Q: What does PBEsol+U+SOC give for U3O8 (Cmmm) (started as Cmmm) (remark: doubtful: the cells may be in different spin or electronic states, so their differences needn't come from the stated change)?
A: The net magnetic moment is 0.11 μB per atom.

Task: estimate the r²SCAN result for Zr4CoN5 (I4/m) (spins alternating (001) planes).
Answer: net magnetic moment 0.00 μB per atom

Task: estimate the GGA-PBEsol result for Ni4Pt4Fe (I4/mmm) (-0.8% uniaxial strain along [100]).
Answer: net magnetic moment 0.76 μB per atom

Task: estimate the DFT-LDA result for Pd5MnAs (P4/mmm) (spins 120° spiral).
Answer: net magnetic moment 0.00 μB per atom

Task: estimate the HSE result for Mn2Ni4PtPd (Pmmm) (+2.25% biaxial strain in the (001) plane).
Answer: net magnetic moment 1.51 μB per atom

Q: What does HSE12s give for Co3Sr (R-3m) (on the lattice of SrCu3)?
A: The net magnetic moment is 1.41 μB per atom.

Task: estimate the HSEsol result for EuCu (P63/mmc).
Answer: net magnetic moment 3.62 μB per atom

Task: estimate the GGA-PBEsol result for InNi6Mn (P4/mmm).
Answer: net magnetic moment 0.63 μB per atom

Q: What does SOGGA give for Pd7Pt3Fe2 (C2/m)?
A: The net magnetic moment is 0.77 μB per atom.

Task: estimate the GGA-PBEsol result for Co5Ni4 (I4/mmm).
Answer: net magnetic moment 1.17 μB per atom

Task: estimate the revPBE0 result for PtPdMnO6 (P-31c) (spins ferromagnetic).
Answer: net magnetic moment 0.33 μB per atom

Q: What does mBEEF give for Al2Fe5 (R-3m)?
A: The net magnetic moment is 1.62 μB per atom.

Task: estimate the WC result for CrMgF5 (C2/c) (spins 90° spiral).
Answer: net magnetic moment 0.00 μB per atom

Q: What does r²SCAN give for Al2FeSr (Cmcm) (remark: not the ground state)?
A: The net magnetic moment is 0.56 μB per atom.

Q: What does r²SCAN give for Mn6S4SeTe (Cm) (on the lattice of Cd6S4SeTe)?
A: The net magnetic moment is 2.50 μB per atom.

Task: estimate the r²SCAN result for H4FeO2Cl2 (C2/m) (+1.5% uniaxial strain along [001]).
Answer: net magnetic moment 0.44 μB per atom
Measurements on unstrained H4FeO2Cl2 (C2/m) find a saturation moment per atom of 0.4722 μB (in a saturating field, 4 K, static-field magnetization).

Task: estimate the AM05 result for NbNi (P4/mmm) (on the lattice of NbPd).
Answer: net magnetic moment 0.00 μB per atom

Q: What does r²SCAN give for MnCo5Tl6 (Cmmm)?
A: The net magnetic moment is 0.93 μB per atom.

Q: What does SOGGA give for Mn4P3 (C2/m)?
A: The net magnetic moment is 1.25 μB per atom.

Task: estimate the rev-vdW-DF2 result for Zr2VS4Se2 (P3m1) (at 4 GPa).
Answer: net magnetic moment 0.07 μB per atom

Task: estimate the AM05 result for Cu2Pt2Co (P-3m1).
Answer: net magnetic moment 0.43 μB per atom

Task: estimate the v2-sregTM result for Ni7Rh (Fm-3m).
Answer: net magnetic moment 0.71 μB per atom

Q: What does r²SCAN give for hexagonal Mn3Sn (P63/mmc) (at 2 GPa)?
A: The net magnetic moment is 2.74 μB per atom.

Task: estimate the DFT-LDA result for FeCa3N3 (Cmcm).
Answer: net magnetic moment 0.28 μB per atom